Compound & Space group & Case & observed & Method & Remark & Result \\
\hline
TiGe & Cmcm & - & - & SCAN & - & density of states N(E) averaged over approximately E$_{F}$ ± 0.4 eV 0.510 states/eV per atom \\
PdCuZn2 & Pmmn & - & - & PBEsol & - & density of states N(E) averaged over approximately E$_{F}$ ± 0.4 eV 0.308 states/eV per atom \\
Ca$_{4}$TeSI$_{2}$ & P2/m & - & - & LDA & - & density of states N(E) averaged over approximately E$_{F}$ ± 0.4 eV 0.443 states/eV per atom \\
LuWO$_{4}$ & P2/c & at a pressure of 15 GPa & - & HSE06 & doubtful: the run may have ended in a false, metastable or unconverged electronic or spin state & density of states N(E) averaged over approximately E$_{F}$ ± 0.4 eV 0.220 states/eV per atom \\
TaNb$_{2}$ & Fd-3m & - & - & r2SCAN-L & - & density of states N(E) averaged over approximately E$_{F}$ ± 0.4 eV 0.970 states/eV per atom \\
La$_{4}$Pt$_{2}$Si$_{5}$Ge & Fmm2 & - & - & r²SCAN & - & density of states N(E) averaged over approximately E$_{F}$ ± 0.4 eV 0.463 states/eV per atom; maximum phonon frequency at Γ (simulation cell) 390.6 cm-1; excess enthalpy over a mechanical mixture of Pmm2 La$_{2}$PtGe$_{3}$ and Pmm2 La$_{2}$PtSi$_{3}$ -5.746 meV per atom \\
Zr$_{3}$Ge$_{2}$Sn & P3m1 & - & - & optB88-vdW & - & density of states N(E) averaged over approximately E$_{F}$ ± 0.4 eV 0.720 states/eV per atom \\
Rh$_{3}$Pd$_{3}$Zn$_{3}$InGa$_{2}$ & Cmm2 & at a pressure of 2 GPa & - & r²SCAN & - & density of states N(E) averaged over approximately E$_{F}$ ± 0.4 eV 0.325 states/eV per atom \\
C40 vanadium disilicide & P6$_{2}$22 & - & - & r2SCAN-L & - & density of states N(E) averaged over approximately E$_{F}$ ± 0.4 eV 0.460 states/eV per atom \\
PtMn & P4/mmm & -1.6% uniaxial strain along [001] & unstrained PtMn (P4/mmm): ordered moment 4.3 μB (for Mn, at room temperature) & HSE06 & doubtful: the run may have ended in a false, metastable or unconverged electronic or spin state & density of states N(E) averaged over approximately E$_{F}$ ± 0.4 eV 0.231 states/eV per atom; maximum phonon frequency at Γ (simulation cell) 226.7 cm-1; maximum atom-resolved spin moment 4.406 μ_B \\
LaPtInGa$_{2}$ & F222 & - & - & MS-PBEl & - & density of states N(E) averaged over approximately E$_{F}$ ± 0.4 eV 0.454 states/eV per atom \\
paramontroseite vanadium dioxide & Pnma & - & - & BEEF-vdW & - & density of states N(E) averaged over approximately E$_{F}$ ± 0.4 eV 0.532 states/eV per atom; degree of spin polarisation around E$_{F}$ 96.91 %; maximum atom-resolved spin moment 1.066 μ_B \\
TiNb3Si8 & Cm & - & - & vdW-DF & - & density of states N(E) averaged over approximately E$_{F}$ ± 0.4 eV 0.428 states/eV per atom \\
IrRhPt$_{10}$ & C2/m & - & - & r²SCAN & - & density of states N(E) averaged over approximately E$_{F}$ ± 0.4 eV 1.445 states/eV per atom; maximum phonon frequency at Γ (simulation cell) 204.2 cm-1; excess enthalpy over a mechanical mixture of Cmmm RhPt$_{5}$ and Cmmm IrPt$_{5}$ -1.986 meV per atom \\
Hf$_{6}$NbCr$_{2}$In$_{3}$ & Cmmm & - & - & r2SCAN+rVV10 & - & density of states N(E) averaged over approximately E$_{F}$ ± 0.4 eV 0.683 states/eV per atom; excess enthalpy over a mechanical mixture of P4/mmm Hf$_{2}$CrIn and P4/mmm Hf$_{2}$NbIn 18.24 meV per atom \\
Sc$_{2}$Ru$_{3}$Ir & R-3m & - & - & optB86b-vdW & - & density of states N(E) averaged over approximately E$_{F}$ ± 0.4 eV 0.986 states/eV per atom \\
Pt$_{4}$AlGa$_{3}$Ge$_{4}$ & P-43m & uniaxial strain ε = +2% along [001] & - & LDA & - & density of states N(E) averaged over approximately E$_{F}$ ± 0.4 eV 0.314 states/eV per atom \\
Sc6AlGaSi4 & C2/m, monoclinic & - & - & r²SCAN & - & density of states N(E) averaged over approximately E$_{F}$ ± 0.4 eV 0.508 states/eV per atom; maximum phonon frequency at Γ (simulation cell) 389.2 cm-1; excess enthalpy over a mechanical mixture of Immm Sc$_{3}$AlSi$_{2}$ and Immm Sc$_{3}$GaSi$_{2}$ 0.115 meV per atom \\
Ta$_{4}$NiIr$_{7}$ & C2/m & (001) biaxial strain, ε = -2% & - & OFR2 & - & density of states N(E) averaged over approximately E$_{F}$ ± 0.4 eV 0.563 states/eV per atom \\
V$_{3}$Si$_{2}$Ge$_{4}$ & C2 & - & - & r2SCAN+rVV10 & - & density of states N(E) averaged over approximately E$_{F}$ ± 0.4 eV 0.470 states/eV per atom \\
Y6Pd2LiHg3 & I4mm & - & - & LDA & - & density of states N(E) averaged over approximately E$_{F}$ ± 0.4 eV 0.768 states/eV per atom \\
Sn$_{2}$PbGeSe$_{8}$ & P2/m & strained +1.5% in shear between [100] and [010] & - & HSE06 & - & density of states N(E) averaged over approximately E$_{F}$ ± 0.4 eV 0.401 states/eV per atom \\
TaW$_{3}$Si$_{8}$ & Pmmm & - & - & LDA & - & density of states N(E) averaged over approximately E$_{F}$ ± 0.4 eV 0.214 states/eV per atom \\
Mg$_{3}$HfZr$_{2}$Ni$_{6}$ & Immm & - & - & HSE06 & - & density of states N(E) averaged over approximately E$_{F}$ ± 0.4 eV 0.546 states/eV per atom \\